Computed values

According to r2SCAN, GaSi2PO2N4 (space group P21, #4) has a lattice thermal conductivity in its best direction at 300 K by the Boltzmann equation in r2SCAN of 43.70 W/(m K).
At the r2SCAN level, ScYSe3 (space group Pnma, #62) (temperature: 300) shows a lattice thermal conductivity in its best direction at 300 K by the Boltzmann equation in r2SCAN of 1.93 W/(m K), a mean lattice thermal conductivity with one isotope of each element at 300 K by the Boltzmann equation in r2SCAN of 1.72 W/(m K), a share of the heat-carrying phonons' scattering that is by four-phonon collisions at 300 K by the Boltzmann equation in r2SCAN of 15.3 %, a free path beyond which half of the heat is carried at 300 K by the Boltzmann equation in r2SCAN of 8.6 nm, a lattice thermal conductivity along a at 300 K by the Boltzmann equation in r2SCAN of 1.93 W/(m K) and a lattice thermal conductivity along b at 300 K by the Boltzmann equation in r2SCAN of 1.60 W/(m K).
According to r2SCAN, ZnBeO2 (space group I-42d) (temperature: 300) has a lattice thermal conductivity in its best direction at 300 K by the Boltzmann equation in r2SCAN of 28.38 W/(m K), a mean lattice thermal conductivity with one isotope of each element at 300 K by the Boltzmann equation in r2SCAN of 28.27 W/(m K), a share of the heat-carrying phonons' scattering that is by four-phonon collisions at 300 K by the Boltzmann equation in r2SCAN of 4.3 %, a free path beyond which half of the heat is carried at 300 K by the Boltzmann equation in r2SCAN of 164.9 nm, a lattice thermal conductivity along a at 300 K by the Boltzmann equation in r2SCAN of 28.38 W/(m K) and a lattice thermal conductivity along b at 300 K by the Boltzmann equation in r2SCAN of 28.38 W/(m K).
At the r2SCAN level, PdBe2S3 (space group P42/mmc, #131) (temperature: 300) shows a lattice thermal conductivity in its best direction at 300 K by the Boltzmann equation in r2SCAN of 63.70 W/(m K), a mean lattice thermal conductivity with one isotope of each element at 300 K by the Boltzmann equation in r2SCAN of 52.41 W/(m K), a share of the heat-carrying phonons' scattering that is by four-phonon collisions at 300 K by the Boltzmann equation in r2SCAN of 5.0 %, a free path beyond which half of the heat is carried at 300 K by the Boltzmann equation in r2SCAN of 113.8 nm, a lattice thermal conductivity along a at 300 K by the Boltzmann equation in r2SCAN of 63.70 W/(m K) and a lattice thermal conductivity along b at 300 K by the Boltzmann equation in r2SCAN of 63.70 W/(m K).
At the r2SCAN+rVV10 level, Be2ZnSe3 (space group Imm2, #44) (temperature: 300, grain: 20) shows a lattice thermal conductivity in its best direction at 300 K by the Boltzmann equation in r2SCAN of 29.99 W/(m K), a mean lattice thermal conductivity with one isotope of each element at 300 K by the Boltzmann equation in r2SCAN of 27.60 W/(m K), a share of the heat-carrying phonons' scattering that is by four-phonon collisions at 300 K by the Boltzmann equation in r2SCAN of 6.6 %, a free path beyond which half of the heat is carried at 300 K by the Boltzmann equation in r2SCAN of 173.8 nm, a lattice thermal conductivity along a at 300 K by the Boltzmann equation in r2SCAN of 29.99 W/(m K) and a lattice thermal conductivity along b at 300 K by the Boltzmann equation in r2SCAN of 21.04 W/(m K).
According to r2SCAN+rVV10, In4TeSe2 (space group Pnnm, #58) has a lattice thermal conductivity in its best direction at 300 K by the Boltzmann equation in r2SCAN of 1.20 W/(m K).
According to r2SCAN, AlSbO4 (space group Cmmm) (temperature: 300) has a lattice thermal conductivity in its best direction at 300 K by the Boltzmann equation in r2SCAN of 58.44 W/(m K), a mean lattice thermal conductivity with one isotope of each element at 300 K by the Boltzmann equation in r2SCAN of 44.43 W/(m K), a share of the heat-carrying phonons' scattering that is by four-phonon collisions at 300 K by the Boltzmann equation in r2SCAN of 2.5 %, a free path beyond which half of the heat is carried at 300 K by the Boltzmann equation in r2SCAN of 72.9 nm, a lattice thermal conductivity along a at 300 K by the Boltzmann equation in r2SCAN of 27.74 W/(m K) and a lattice thermal conductivity along b at 300 K by the Boltzmann equation in r2SCAN of 45.69 W/(m K).
According to r2SCAN, Re3CrCaNa3B8P16 (space group R3m, #160) (temperature: 300) has a lattice thermal conductivity in its best direction at 300 K by the Boltzmann equation in r2SCAN of 21.74 W/(m K), a mean lattice thermal conductivity with one isotope of each element at 300 K by the Boltzmann equation in r2SCAN of 16.17 W/(m K), a share of the heat-carrying phonons' scattering that is by four-phonon collisions at 300 K by the Boltzmann equation in r2SCAN of 4.5 %, a free path beyond which half of the heat is carried at 300 K by the Boltzmann equation in r2SCAN of 97.4 nm, a lattice thermal conductivity along a at 300 K by the Boltzmann equation in r2SCAN of 21.74 W/(m K) and a lattice thermal conductivity along b at 300 K by the Boltzmann equation in r2SCAN of 21.74 W/(m K).
According to r2SCAN, AlRb5O4 (space group Pnma, #62) (temperature: 300) has a lattice thermal conductivity in its best direction at 300 K by the Boltzmann equation in r2SCAN of 0.82 W/(m K), a mean lattice thermal conductivity with one isotope of each element at 300 K by the Boltzmann equation in r2SCAN of 0.77 W/(m K), a share of the heat-carrying phonons' scattering that is by four-phonon collisions at 300 K by the Boltzmann equation in r2SCAN of 12.1 %, a free path beyond which half of the heat is carried at 300 K by the Boltzmann equation in r2SCAN of 11.7 nm, a lattice thermal conductivity along a at 300 K by the Boltzmann equation in r2SCAN of 0.82 W/(m K) and a lattice thermal conductivity along b at 300 K by the Boltzmann equation in r2SCAN of 0.82 W/(m K).
According to r2SCAN+rVV10, tetradymite-type Bi2Te2Se (space group R-3m) (temperature: 300) has a lattice thermal conductivity in its best direction at 300 K by the Boltzmann equation in r2SCAN of 2.56 W/(m K), a mean lattice thermal conductivity with one isotope of each element at 300 K by the Boltzmann equation in r2SCAN of 1.95 W/(m K), a share of the heat-carrying phonons' scattering that is by four-phonon collisions at 300 K by the Boltzmann equation in r2SCAN of 8.3 %, a free path beyond which half of the heat is carried at 300 K by the Boltzmann equation in r2SCAN of 42.3 nm, a lattice thermal conductivity along a at 300 K by the Boltzmann equation in r2SCAN of 2.56 W/(m K) and a lattice thermal conductivity along b at 300 K by the Boltzmann equation in r2SCAN of 2.56 W/(m K). As measured, it has a thermal conductivity of 1.35 W/(m K) (in the basal plane, 300 K, less the electrons' part, lattice part).
At the r2SCAN level, La3Cu3Bi4 (space group I-43d) (temperature: 300) shows a lattice thermal conductivity in its best direction at 300 K by the Boltzmann equation in r2SCAN of 2.19 W/(m K), a mean lattice thermal conductivity with one isotope of each element at 300 K by the Boltzmann equation in r2SCAN of 2.38 W/(m K), a share of the heat-carrying phonons' scattering that is by four-phonon collisions at 300 K by the Boltzmann equation in r2SCAN of 5.7 %, a free path beyond which half of the heat is carried at 300 K by the Boltzmann equation in r2SCAN of 24.7 nm, a lattice thermal conductivity along a at 300 K by the Boltzmann equation in r2SCAN of 2.19 W/(m K) and a lattice thermal conductivity along b at 300 K by the Boltzmann equation in r2SCAN of 2.19 W/(m K).
According to r2SCAN, NaVMo2Se6 (space group P63/mcm) (temperature: 300) has a lattice thermal conductivity in its best direction at 300 K by the Boltzmann equation in r2SCAN of 9.60 W/(m K), a mean lattice thermal conductivity with one isotope of each element at 300 K by the Boltzmann equation in r2SCAN of 6.69 W/(m K), a share of the heat-carrying phonons' scattering that is by four-phonon collisions at 300 K by the Boltzmann equation in r2SCAN of 11.6 %, a free path beyond which half of the heat is carried at 300 K by the Boltzmann equation in r2SCAN of 44.4 nm, a lattice thermal conductivity along a at 300 K by the Boltzmann equation in r2SCAN of 9.60 W/(m K) and a lattice thermal conductivity along b at 300 K by the Boltzmann equation in r2SCAN of 9.60 W/(m K).
At the r2SCAN level, Cu2GeO3 (space group P-1, #2) (temperature: 300) shows a lattice thermal conductivity in its best direction at 300 K by the Boltzmann equation in r2SCAN of 16.41 W/(m K), a mean lattice thermal conductivity with one isotope of each element at 300 K by the Boltzmann equation in r2SCAN of 11.45 W/(m K), a share of the heat-carrying phonons' scattering that is by four-phonon collisions at 300 K by the Boltzmann equation in r2SCAN of 13.4 %, a free path beyond which half of the heat is carried at 300 K by the Boltzmann equation in r2SCAN of 64.3 nm, a lattice thermal conductivity along a at 300 K by the Boltzmann equation in r2SCAN of 11.31 W/(m K) and a lattice thermal conductivity along b at 300 K by the Boltzmann equation in r2SCAN of 16.30 W/(m K).
At the r2SCAN level, TaTi2O2N3 (space group Cmcm, #63) (temperature: 300) shows a lattice thermal conductivity in its best direction at 300 K by the Boltzmann equation in r2SCAN of 11.27 W/(m K), a mean lattice thermal conductivity with one isotope of each element at 300 K by the Boltzmann equation in r2SCAN of 10.20 W/(m K), a share of the heat-carrying phonons' scattering that is by four-phonon collisions at 300 K by the Boltzmann equation in r2SCAN of 5.6 %, a free path beyond which half of the heat is carried at 300 K by the Boltzmann equation in r2SCAN of 80.2 nm, a lattice thermal conductivity along a at 300 K by the Boltzmann equation in r2SCAN of 10.78 W/(m K) and a lattice thermal conductivity along b at 300 K by the Boltzmann equation in r2SCAN of 8.49 W/(m K).
According to r2SCAN+rVV10, ZnAgKTe2 (space group Pnma, #62) (temperature: 300) has a lattice thermal conductivity in its best direction at 300 K by the Boltzmann equation in r2SCAN of 0.76 W/(m K), a mean lattice thermal conductivity with one isotope of each element at 300 K by the Boltzmann equation in r2SCAN of 0.62 W/(m K), a share of the heat-carrying phonons' scattering that is by four-phonon collisions at 300 K by the Boltzmann equation in r2SCAN of 11.8 %, a free path beyond which half of the heat is carried at 300 K by the Boltzmann equation in r2SCAN of 18.6 nm, a lattice thermal conductivity along a at 300 K by the Boltzmann equation in r2SCAN of 0.50 W/(m K) and a lattice thermal conductivity along b at 300 K by the Boltzmann equation in r2SCAN of 0.76 W/(m K).
According to r2SCAN+rVV10, SnPbSe2 (space group P21/c, #14) (temperature: 300) has a lattice thermal conductivity in its best direction at 300 K by the Boltzmann equation in r2SCAN of 1.40 W/(m K), a mean lattice thermal conductivity with one isotope of each element at 300 K by the Boltzmann equation in r2SCAN of 1.03 W/(m K), a share of the heat-carrying phonons' scattering that is by four-phonon collisions at 300 K by the Boltzmann equation in r2SCAN of 11.0 %, a free path beyond which half of the heat is carried at 300 K by the Boltzmann equation in r2SCAN of 11.5 nm, a lattice thermal conductivity along a at 300 K by the Boltzmann equation in r2SCAN of 1.15 W/(m K) and a lattice thermal conductivity along b at 300 K by the Boltzmann equation in r2SCAN of 0.59 W/(m K).
At the r2SCAN level, ZnSi2Se (space group R3m) (temperature: 300, grain: 20) shows a lattice thermal conductivity in its best direction at 300 K by the Boltzmann equation in r2SCAN of 24.97 W/(m K), a mean lattice thermal conductivity with one isotope of each element at 300 K by the Boltzmann equation in r2SCAN of 24.06 W/(m K), a share of the heat-carrying phonons' scattering that is by four-phonon collisions at 300 K by the Boltzmann equation in r2SCAN of 11.5 %, a free path beyond which half of the heat is carried at 300 K by the Boltzmann equation in r2SCAN of 78.3 nm, a lattice thermal conductivity along a at 300 K by the Boltzmann equation in r2SCAN of 24.97 W/(m K) and a lattice thermal conductivity along b at 300 K by the Boltzmann equation in r2SCAN of 24.97 W/(m K).
At the r2SCAN level, Be2GeSiN4 (space group Pmn21, #31) (temperature: 300) shows a lattice thermal conductivity in its best direction at 300 K by the Boltzmann equation in r2SCAN of 90.71 W/(m K), a mean lattice thermal conductivity with one isotope of each element at 300 K by the Boltzmann equation in r2SCAN of 94.25 W/(m K), a share of the heat-carrying phonons' scattering that is by four-phonon collisions at 300 K by the Boltzmann equation in r2SCAN of 1.2 %, a free path beyond which half of the heat is carried at 300 K by the Boltzmann equation in r2SCAN of 260.8 nm, a lattice thermal conductivity along a at 300 K by the Boltzmann equation in r2SCAN of 90.71 W/(m K) and a lattice thermal conductivity along b at 300 K by the Boltzmann equation in r2SCAN of 68.93 W/(m K).
At the r2SCAN level, YOF (yttrium oxyfluoride) (space group P21/m, #11) (temperature: 300) shows a lattice thermal conductivity in its best direction at 300 K by the Boltzmann equation in r2SCAN of 13.25 W/(m K), a mean lattice thermal conductivity with one isotope of each element at 300 K by the Boltzmann equation in r2SCAN of 11.17 W/(m K), a share of the heat-carrying phonons' scattering that is by four-phonon collisions at 300 K by the Boltzmann equation in r2SCAN of 4.0 %, a free path beyond which half of the heat is carried at 300 K by the Boltzmann equation in r2SCAN of 35.5 nm, a lattice thermal conductivity along a at 300 K by the Boltzmann equation in r2SCAN of 8.75 W/(m K) and a lattice thermal conductivity along b at 300 K by the Boltzmann equation in r2SCAN of 13.25 W/(m K).
According to r2SCAN, Be2BAsSeS (space group P3m1, #156) (temperature: 300) has a lattice thermal conductivity in its best direction at 300 K by the Boltzmann equation in r2SCAN of 122.27 W/(m K), a mean lattice thermal conductivity with one isotope of each element at 300 K by the Boltzmann equation in r2SCAN of 142.21 W/(m K), a share of the heat-carrying phonons' scattering that is by four-phonon collisions at 300 K by the Boltzmann equation in r2SCAN of 5.7 %, a free path beyond which half of the heat is carried at 300 K by the Boltzmann equation in r2SCAN of 199.0 nm, a lattice thermal conductivity along a at 300 K by the Boltzmann equation in r2SCAN of 122.27 W/(m K) and a lattice thermal conductivity along b at 300 K by the Boltzmann equation in r2SCAN of 122.27 W/(m K).
According to r2SCAN+rVV10, chalcopyrite SnBeP2 (temperature: 300) has a lattice thermal conductivity in its best direction at 300 K by the Boltzmann equation in r2SCAN of 36.58 W/(m K), a mean lattice thermal conductivity with one isotope of each element at 300 K by the Boltzmann equation in r2SCAN of 41.58 W/(m K), a share of the heat-carrying phonons' scattering that is by four-phonon collisions at 300 K by the Boltzmann equation in r2SCAN of 6.6 %, a free path beyond which half of the heat is carried at 300 K by the Boltzmann equation in r2SCAN of 413.8 nm, a lattice thermal conductivity along a at 300 K by the Boltzmann equation in r2SCAN of 36.58 W/(m K) and a lattice thermal conductivity along b at 300 K by the Boltzmann equation in r2SCAN of 36.58 W/(m K).
At the r2SCAN level, liberite (lithium beryllium silicate) (temperature: 300) shows a lattice thermal conductivity in its best direction at 300 K by the Boltzmann equation in r2SCAN of 28.80 W/(m K), a mean lattice thermal conductivity with one isotope of each element at 300 K by the Boltzmann equation in r2SCAN of 27.57 W/(m K), a share of the heat-carrying phonons' scattering that is by four-phonon collisions at 300 K by the Boltzmann equation in r2SCAN of 3.5 %, a free path beyond which half of the heat is carried at 300 K by the Boltzmann equation in r2SCAN of 82.4 nm, a lattice thermal conductivity along a at 300 K by the Boltzmann equation in r2SCAN of 27.55 W/(m K) and a lattice thermal conductivity along b at 300 K by the Boltzmann equation in r2SCAN of 25.16 W/(m K).
According to r2SCAN, Rh5Ga3O12 (space group R3, #146) (temperature: 300) has a lattice thermal conductivity in its best direction at 300 K by the Boltzmann equation in r2SCAN of 23.77 W/(m K), a mean lattice thermal conductivity with one isotope of each element at 300 K by the Boltzmann equation in r2SCAN of 23.27 W/(m K), a share of the heat-carrying phonons' scattering that is by four-phonon collisions at 300 K by the Boltzmann equation in r2SCAN of 3.1 %, a free path beyond which half of the heat is carried at 300 K by the Boltzmann equation in r2SCAN of 138.7 nm, a lattice thermal conductivity along a at 300 K by the Boltzmann equation in r2SCAN of 22.87 W/(m K) and a lattice thermal conductivity along b at 300 K by the Boltzmann equation in r2SCAN of 22.87 W/(m K).
At the r2SCAN level, SnO2 (space group Pbca) (temperature: 300) shows a lattice thermal conductivity in its best direction at 300 K by the Boltzmann equation in r2SCAN of 20.16 W/(m K), a mean lattice thermal conductivity with one isotope of each element at 300 K by the Boltzmann equation in r2SCAN of 19.94 W/(m K), a share of the heat-carrying phonons' scattering that is by four-phonon collisions at 300 K by the Boltzmann equation in r2SCAN of 2.9 %, a free path beyond which half of the heat is carried at 300 K by the Boltzmann equation in r2SCAN of 85.9 nm, a lattice thermal conductivity along a at 300 K by the Boltzmann equation in r2SCAN of 18.00 W/(m K) and a lattice thermal conductivity along b at 300 K by the Boltzmann equation in r2SCAN of 20.16 W/(m K). In experiments on SnO2 (rutile, P42/mnm), the thermal conductivity is 55 W/(m K) (in the basal plane).